First-principles data

| Compound | Symmetry | System | Theory | Remark | Result | observed |
|---|---|---|---|---|---|---|
| Sn2Si3O10 | C2 | - | MACE-MPA-0 (machine-learned potential) | - | energy of formation -2.34 eV per atom | - |
| RhPt₂Ni | No. 156 | - | PET-OMat-S (machine-learned potential) | - | elastic constant C44 22.78 GPa; Poisson's ratio (Hill average) 0.391; longitudinal speed of sound in a polycrystal 4.266 km/s; transverse speed of sound in a polycrystal 1.807 km/s; elastic Debye temperature 250.6 K | - |
| ZrAlB4 | Pmmm | - | PBEsol | - | volume 9.3 Å³ per atom | - |
| MnFe₂Ni₉ | No. 65 | -1.5% equibiaxial strain in (001) | PBEsol | - | calculated band gap 0.00 eV | - |
| Mn₃Ge | No. 194 | +1.2% equibiaxial strain in (101̄0) | PBE | - | lattice constant c 4.229 Å; density 8.073 g/cm³; mean distance to the nearest neighbour 2.477 Å; shortest distance from Ge to its first shell of neighbours 2.543 Å; longest distance from Ge to its first shell of neighbours 2.673 Å; strain normal to the (10-10) plane -1.340 % | unstrained Mn3Ge (hexagonal DO19, P63/mmc): a = 5.36, c = 4.32 Å |
| TiSiC₂ | No. 156 | +1.5% equibiaxial strain in (0001) | PBEsol | without LO-TO splitting | top optical phonon 790 cm⁻¹ | - |
| Fe₃Pt₃Pd₂Ni₄ | No. 25 | [010]–[100] shear strain: +2.25% | PBE | - | density of states within about 0.4 eV of the Fermi level 0.971 states/eV per atom; spin polarisation near the Fermi level -52.00 %; largest spin moment on one atom 3.155 μB; energy relative to the unstrained cell 2.337 meV/atom; shear stress 2.499 GPa | - |
| ordered NaCl₀.₅I₀.₅ | No. 166 | - | PBEsol | - | volume 27.9 Å³ per atom | - |
| NbWTi₂O₈ | No. 6 | - | LDA | - | density of states within about 0.4 eV of the Fermi level 0.414 states/eV per atom | - |
| KEuHfNbO₆ | No. 131 | - | PBEsol | - | density 7.009 g/cm³; mean distance to the nearest neighbour 2.164 Å; lattice constant a 5.717 Å; lattice constant c 8.097 Å | - |
| LiCuSi | No. 189 | - | PBE | - | density of states within about 0.2 eV of the Fermi level 0.329 states/eV per atom | - |
| MnFeNi₆ | No. 123 | - | PBE | - | lattice constant a 3.559 Å; lattice constant c 7.115 Å; density 8.531 g/cm³; mean distance to the nearest neighbour 2.500 Å; shortest distance from Ni to its first shell of neighbours 2.494 Å; longest distance from Ni to its first shell of neighbours 2.538 Å | - |
| HfTa₃O₈ | No. 71 | 3 GPa | SCAN | - | volume 11.7 Å³ per atom | - |
| Ni₂SiO₄ spinel | - | moments aligned ferromagnetically | PBEsol+U | - | largest spin moment on one atom 1.784 μB | Ni2SiO4 (Pnma): ordered moment 2.03 μB (for Ni, 2 K, neutron powder diffraction) |
| Zr₃GeO₈ | No. 71 | - | SevenNet-l3i5 (machine-learned potential) | - | volume 12.4 Å³ per atom | Zr3GeO8 (I-42m): volume 10.91 Å³/atom (diffraction) |
| ordered In₀.₅Ga₀.₅S | No. 23 | - | PBE | - | volume 24.1 Å³ per atom | - |
| AuBiS₂ | No. 156 | - | PET-OMAD-S (machine-learned potential) | without LO-TO splitting | top optical phonon 271 cm⁻¹ | - |
| ordered CrI₀.₅Br₂.₅ | - | two-dimensional structure | PBEsol | doubtful | ionization potential 6.05 eV | - |
| ordered Si₀.₅Sn₀.₅ | No. 44 | - | SevenNet-0 (machine-learned potential) | - | volume 27.3 Å³ per atom | - |
| cadmoselite (CdSe) | - | - | PBEsol | - | lowest optical phonon at the zone centre (negative if imaginary) 33.92 cm⁻¹ | - |
| tetragonal perovskite PbTiO₃ | - | - | B3LYP | - | calculated band gap 3.25 eV | - |
| In₅GaAs₆ | No. 8 | +2.4% equibiaxial strain in (001) | MACE-MPA-0 (machine-learned potential) | - | energy relative to the unstrained cell 10.41 meV/atom; mean in-plane stress, positive in tension 2.340 GPa | - |
| IrNi2Cu2Al5 | Cm | -2% biaxial strain in the (001) plane | PBE | - | longest distance from Al to its first shell of neighbours 3.116 Å; strain normal to the (001) plane 1.455 % | - |
| SnSSe | No. 156 | in the GeSSe lattice | HSE06+D3(BJ) | - | calculated smallest direct gap 2.133 eV | - |